Simulation summary

With DFT-LDA, we obtain for MoPt2-type VNi₂ a density of states within about 0.2 eV of the Fermi energy of 0.811 states/eV per atom and an average Fermi velocity of 3.670 10⁵ m/s.
Calculations on ordered NaBr₀.₂₅Cl₀.₇₅ (Pm3̄m) (+4.5% biaxial strain in the (001) plane) with PET-MAD-S 1.6 (machine-learned potential) yield a strain energy of 15.13 meV/atom and a mean in-plane normal stress in the tension-positive convention of 2.048 GPa.
With GGA-PBEsol, we obtain for Cu4SbAs (P4mm) a unit-cell edge length a of 3.867 angstrom, a unit-cell edge length c of 5.947 angstrom, a ρ_calc of 8.420 g/cm³ and an avg. NN distance rNN of 2.506 angstrom.
With HSE, we obtain for a sheet of Bi3SbTe6 (-1.5% biaxial strain in its plane) an ionization potential of 5.33 eV.
With GGA-PBEsol, we obtain for NaNbS2 (P63/mmc) a mean atomic volume of 17.6 Å³ per atom. When NaNbS2 (P63/mmc) is measured, the volume is 17.81 Å³/atom (diffraction).
Calculations on 1T-SnSSe with rVV10 yield a formation energy of -0.39 eV/atom.
With GGA-PBE, we obtain for Cu₂InScO₄ (P3̄1m) (-1.5% uniaxial strain along [0001]) a unit-cell edge length a of 5.766 angstrom, a unit-cell edge length c of 11.41 angstrom, a ρ_calc of 5.321 g/cm³, an avg. NN distance rNN of 1.917 angstrom, a smallest first-neighbour distance of oxygen of 1.829 angstrom and a longest O bond length in the first coordination shell of 1.835 angstrom.
With GGA-PBEsol, we obtain for SrLaAlO₄ (I4mm) a unit-cell edge length a of 3.753 angstrom, a unit-cell edge length c of 12.41 angstrom, a ρ_calc of 6.031 g/cm³ and an avg. NN distance rNN of 2.075 angstrom. Experiment gives SrLaAlO4 (tetragonal, I4/mmm) a density of 5.93 g/cm³.